DFT results

formula	symmetry	case	functional	remark	result	measured
Cs$_{3}$LuBrCl$_{5}$	P1, no. 1	-	PBEsol	-	frequency of the lowest Γ-point optical mode (negative values denote imaginary frequencies) 25.78 cm⁻¹; relative permittivity ε$_{r}$ (electronic contribution, averaged over directions) 2.678; isotropically averaged refractive index n(λ → ∞) 1.637	-
TiSi$_{3}$C$_{4}$	Amm2, no. 38	biaxially strained by -2% in the (001) plane	HSE06	-	calculated energy band gap 2.34 eV	-
yttrium scandium indium nitride YSc$_{2}$InN$_{4}$	I4/mmm, no. 139	+2% axial strain along [110] at fixed cross-section	HSE06	-	calculated direct band gap 1.721 eV	-
ordered GaAs$_{0.2}$Sb$_{0.8}$	I$\bar{4}$m2, no. 119	-	r2SCAN	-	lattice parameter a 4.280 Å; c 30.12 Å; crystal density 5.481 g/cc; average distance from each atom to its closest neighbor 2.606 Å	-
mercury telluride	F$\bar{4}$3m, no. 216	-1% uniaxial strain parallel to [111]	HSEsol	-	V/N 33.9 A^3/atom	unstrained HgTe (F-43m): volume 33.85 Å³/atom (diffraction)
Ga3AlP2Sb2	R3m	-	r2SCAN+SOC	-	V/N 24.6 A^3/atom	-
barium cobalt rhodium germanide BaCoRhGe$_{2}$	I$\bar{4}$m2, no. 119	-	TPSS	-	average DOS within approximately ±0.2 eV of the Fermi level 0.331 states/eV per atom	-
hexagonal tricobalt nitride	-	biaxially strained by -0.75% in the (11$\bar{2}$0) plane	HSE06	-	largest local spin magnetic moment μ$_{spin}$ 1.422 Bohr magnetons	-
Cs$_{3}$KAu$_{2}$AsP	Pm, no. 6	-	PBEsol+D3(BJ)	-	formation energy referenced to the Pm phases of Cs$_{3}$KAu$_{2}$P$_{2}$ and Cs$_{3}$KAu$_{2}$As$_{2}$ 2.414 meV per atom	-
Mg-Sc-Pd compound Mg$_{2}$ScPd$_{2}$	C2/m, no. 12	-0.8% uniaxial strain parallel to [001]	HSE06	without LO-TO splitting	maximum zone-center phonon frequency (no LO-TO splitting) 276 cm⁻¹	-
B19 MoPt	-	+0.5% uniaxial strain parallel to [001]	MEAM (force field)	-	strain-induced change in total energy 0.297 meV per atom; σ (uniaxial, tension positive) 1.274 GPa	-
Sc-Co-Ga compound Sc$_{3}$Co$_{2}$Ga	P4/mmm, no. 123	-1.2% uniaxial strain parallel to [001]	HSE06	-	average DOS within approximately ±0.2 eV of the Fermi level 0.336 states/eV per atom; degree of spin polarisation around E$_{F}$ 30.45 %; largest local spin magnetic moment μ$_{spin}$ 1.654 Bohr magnetons; strain-induced change in total energy 1.174 meV per atom; σ (uniaxial, tension positive) -1.671 GPa	-
La-Lu-In compound LaLu$_{2}$In	P4/mmm, no. 123	-	PBEsol	-	V/N 27.6 A^3/atom	-
CuAuIn4	P4/mmm	-	r2SCAN	without LO-TO splitting	maximum zone-center phonon frequency (no LO-TO splitting) 162 cm⁻¹	-
rhombohedral AuK4RbSb2	R-3m	-	vdW-DF3-opt1	-	electron effective mass m* 0.20 m_e	-
magnesium zinc sulfide MgZn$_{2}$S$_{3}$	P6$_{3}$mc, no. 186	-	r2SCAN	-	enthalpy of formation -1.21 eV atom⁻¹	-